[RPBE] (111)-oriented L12 YPd3 surface (Pm-3m): RPBE ΔE_ads(*O) = 0.43 eV
[r2SCAN+rVV10] (NH4)3RbSn4Cl12 (P1): cell volume per atom = 19.9 Å³ per atom
[r2SCAN+rVV10] tetragonal ThSb3N (P4/nmm): net magnetization = 0.00 μB per atom
[r²SCAN] (11-20)-oriented rhombohedral TiMnNi4Cu3Al5 surface (R3m) (remark: on (11−20), with the saddle 0.51 eV below the gas): dissociative adsorption barrier of gas-phase NH3 (r2SCAN) = 0.00 eV
[r²SCAN] diopside (CaMgSi2O6) (C2/c): cell volume per atom = 10.9 Å³ per atom [expt.: volume = 10.93 Å³/atom (10 K, diffraction)]
[r2SCAN+rVV10] triclinic RbInSbTe (P-1): formation energy = -0.64 eV atom⁻¹
[r²SCAN] tetragonal NiRh3Al5O (P-4m2): density = 6.82 g/cm3, energy above the convex hull of competing phases = 126 meV/atom, E_coh per atom = 5.46 eV atom⁻¹, DOS(EF) = 0.25 per eV per atom
[r²SCAN] hexagonal Mg2Cu (P6_222): formation energy = -0.10 eV atom⁻¹ [expt.: Mg2Cu (Fddd): formation enthalpy = -28.65 kJ/mol (calorimetry)]